First-principles data

GGA-PBEsol run on GeSi2N4 (Pm), -0.75% biaxial strain in the (100) plane finished: computed band gap = 3.53 eV
LDA run on MgGeN2 (I-42d) finished: volume = 11.5 Å³ per atom
MACE-MPA-0 (machine-learned potential) run on Ti4Co7Ge3Si3 (R3m), at 2 GPa finished: volume = 12.6 Å³ per atom
PBE+U run on AuMnNa4O5 (Cmcm) finished: largest spin moment on one atom = 3.740 μB
r²SCAN run on GeSc2Se2Te2 (Imm2) finished: density = 5.137 g/cm³, mean distance to the nearest neighbour = 2.700 Å, lattice constant a = 5.686 Å, lattice constant b = 5.750 Å, lattice constant c = 11.38 Å, mean distance from the Sc site to its first shell of neighbours = 2.818 Å
LDA run on ReSeTe, 2D sheet (remark: doubtful) finished: work function = 4.28 eV
r²SCAN run on Ge3SeTe2 (C2/m) (remark: doubtful: the gap is so narrow that the bands may be inverted) finished: hole mass (harmonic mean over directions) = 0.020 m_e
MACE-MPA-0 (machine-learned potential) run on Cu2ZnSnSe4 (I-42m), -2.4% biaxial strain in the (110) plane, other dimensions held finished: energy relative to the unstrained cell = 11.73 meV/atom, mean in-plane stress, positive in tension = -3.465 GPa
r²SCAN run on stannite-type CFTSe finished: lattice constant a = 5.726 Å, lattice constant c = 11.21 Å, density = 5.581 g/cm³, mean distance to the nearest neighbour = 2.438 Å [observed: a = 5.705 Å (tetragonal), density 5.59 g/cm³ (tetragonal, X-ray density)]
rigid-ion Morse (force field) run on rock salt strontium oxide, at 5 gigapascals (remark: without LO-TO splitting) finished: highest zone-center phonon frequency = 338 cm⁻¹ [observed: SrO (Fm-3m) at ambient pressure: highest zone-centre phonon 224 cm⁻¹]
PW91 run on ZrTiPd2Sn2 (P-4m2) finished: hole mass (harmonic mean over directions) = 0.761 m_e
mBJ run on CdHgMgSe3 (P3m1), (11-20)-plane biaxial strain: -0.8% finished: hole mass (harmonic mean over directions) = 0.350 m_e